Calculated properties

## C$_6$H$_4$FNO$_2$ (space group P$\bar{1}$, triclinic), under 1.5 GPa
M08-HX results
theoretical smallest direct gap: 7.445 eV

## C$_{18}$H$_{10}$Cl$_2$O$_2$S$_2$ (space group P$\bar{1}$, triclinic), under 3 GPa
evGW0@r2SCAN results
theoretical smallest direct gap: 2.777 eV
measured: C18H10Cl2O2S2 (P-1) at ambient pressure: optical gap 2.08 eV (295 K, optical spectroscopy)

## Sb$_2$Se$_2$Te (space group R3m, rhombohedral), sheared by +1.2% between the [11$\bar{2}$0] and [0001] axes
HSE06+D3 results
theoretical smallest direct gap: 0.651 eV
energy relative to the unstrained cell: 0.016 meV/atom
shear stress: 0.186 GPa

## C$_4$H$_{20}$Cl$_6$Ir$_2$O$_6$ (space group P$\bar{1}$, triclinic), [100] axis strained uniaxially by +1.5%
BEEF-vdW results
theoretical smallest direct gap: 2.179 eV

## PF3 (space group P63), at 2 GPa
MVS results
theoretical smallest direct gap: 6.745 eV

## CsNa$_2$TaSe$_3$O (space group Cm, monoclinic), under 2 GPa
RS-DDH results
theoretical smallest direct gap: 4.224 eV

## C$_4$H$_3$RuO$_4$P (space group Cc, monoclinic)
rVV10 results
theoretical smallest direct gap: 2.934 eV

## Sn$_3$Pb$_3$STe$_5$ (space group Cm, monoclinic), -2.4% (001) biaxial strain, out-of-plane dimension fixed
r2SCAN meta-GGA results
theoretical smallest direct gap: 0.514 eV

## CsSbCl6 (space group R-3m)
r2SCAN meta-GGA results
theoretical smallest direct gap: 2.183 eV

## CsRbAs$_2$O$_5$ (space group P1, triclinic)
DD-r2SCANH results
theoretical smallest direct gap: 7.103 eV

## Na$_2$SrCaMg$_2$Si$_2$N$_6$ (space group C2, monoclinic)
HSE06 hybrid DFT results
theoretical smallest direct gap: 3.887 eV

## β-tellurium(IV) oxide, +1.6% strain along the [001] axis, no transverse cell relaxation
rev-vdW-DF2 results
theoretical smallest direct gap: 2.074 eV
measured: unstrained TeO2 (Pbca): optical gap 3.7 eV (optical absorption)

## CsRbPtH$_4$ (space group I$\bar{4}$m2, tetragonal)
r2SCAN0 results
theoretical smallest direct gap: 4.602 eV

## Cu2Bi2ZrO4Se2 (space group I4/mmm)
SCAN0 results
theoretical smallest direct gap: 2.447 eV

## Mg$_4$SiGeO$_8$ (space group F$\bar{4}$3m, cubic), under biaxial strain of -0.75% in the (001) plane
HSE12s results
theoretical smallest direct gap: 6.508 eV

## zinc-blende gallium(III) antimonide (space group F$\bar{4}$3m, cubic), under biaxial strain of -0.8% in the (001) plane
HSE06 hybrid DFT results
theoretical smallest direct gap: 0.663 eV
measured: unstrained GaSb (F-43m): band gap 0.8 eV (80 K, optical absorption edge)

## Ba$_2$BiBr (space group R$\bar{3}$m, rhombohedral), -3% (0001) biaxial strain, out-of-plane dimension fixed
DFT (PBEsol) results
theoretical smallest direct gap: 0.592 eV

## hexagonal GaTe (space group P63/mmc)
DFT-LDA results
theoretical smallest direct gap: 0.508 eV
measured: GaTe (P63/mmc): smallest direct gap 1.45 eV (film, optical transmission)

## Sc2AlBN4 (space group Pm)
HSE06 hybrid DFT results
theoretical smallest direct gap: 3.278 eV

## B$_5$PAs$_2$Sb$_2$ (space group Imm2, orthorhombic)
HSE03 results
theoretical smallest direct gap: 0.837 eV

## UO3 (space group P212121), +1.8% shear strain between [100] and [010]
SOGGA11-X results
theoretical smallest direct gap: 6.234 eV
measured: unstrained UO3 (P21): band gap 2.17 eV (experimental value quoted from Idriss)

## scandium(III) iodide (space group P6$_3$/m, hexagonal), P63/m starting geometry
DSH results
theoretical smallest direct gap: 3.902 eV

## Zn$_3$Cd$_3$SSe$_5$ (space group P3m1, trigonal)
DFT (PBEsol) results
theoretical smallest direct gap: 0.560 eV

## KInTe (space group Cmcm, orthorhombic)
HSE06 hybrid DFT results
theoretical smallest direct gap: 0.382 eV